Compound & Symmetry & System & Method & Remark & Result & experiment \\
\hline
Ag$_{2}$GeS$_{3}$ & No. 9 & +3% (001) biaxial strain, out-of-plane dimension fixed & LDA & - & computed smallest direct gap 0.198 eV & unstrained Ag2GeS3 (Cmc21): smallest direct gap 2.13 eV (powder, UV-vis diffuse reflectance) \\
ordered CaPb$_{2}$Se$_{1.5}$S$_{1.5}$ & No. 10 & - & HISS & - & computed smallest direct gap 1.720 eV; hole mass (harmonic mean over directions) 0.243 m_e & - \\
Ca$_{4}$HgTe$_{4}$S & No. 71 & - & GLLB-SC & - & computed smallest direct gap 1.307 eV & - \\
SbAlO$_{3}$ & No. 8 & in the unit cell of SbGaO$_{3}$ & HSE06 & - & computed smallest direct gap 4.316 eV; median energy of the optical transitions 8.913 eV & - \\
Ag$_{3}$AsS$_{4}$ & No. 31 & under 0.5 GPa & r2SCAN & - & computed smallest direct gap 0.997 eV & - \\
AgHF$_{2}$ & No. 194 & (0001) biaxial strain, ε = +2.4% & HISS & - & computed smallest direct gap 4.661 eV; hole mass (harmonic mean over directions) 4.486 m_e; energy relative to the unstrained cell 1.738 meV/atom; mean in-plane stress, positive in tension 0.816 GPa & - \\
In$_{4}$GaBN$_{6}$ & No. 143 & - & LAK & - & computed smallest direct gap 0.779 eV & - \\
ordered W$_{0.75}$Mo$_{0.25}$S$_{0.5}$SeTe$_{0.5}$ & No. 156 & - & HSE06+D3(BJ) & doubtful & computed smallest direct gap 0.456 eV & - \\
BiSbO$_{2}$Se & No. 65 & -2.25% (001) biaxial strain, out-of-plane dimension fixed & B3PW91 & - & computed smallest direct gap 2.034 eV & - \\
C$_{6}$H$_{5}$NO$_{2}$ & No. 2 & under 2 GPa & M06-SX & - & computed smallest direct gap 4.681 eV & - \\
Al$_{4}$B$_{3}$P$_{7}$ & No. 44 & - & HSE06 & - & computed smallest direct gap 1.660 eV & - \\
Ba$_{2}$SrWO$_{6}$ & No. 12 & - & revM06 & - & computed smallest direct gap 6.430 eV & - \\
La$_{2}$GeBr$_{2}$ & No. 164 & in the unit cell of La$_{2}$SiBr$_{2}$ & HSE12s & - & computed smallest direct gap 0.676 eV & - \\
ZrSn3Se8 & P-3m1 & - & PBEsol0 & - & computed smallest direct gap 1.613 eV & - \\
LiAg2PSe4 & I-4 & on the lattice of LiAg2SbSe4 & HSE06 & - & computed smallest direct gap 2.044 eV & - \\
KCNS & Pbcm & - & SCAN & - & computed smallest direct gap 4.437 eV & - \\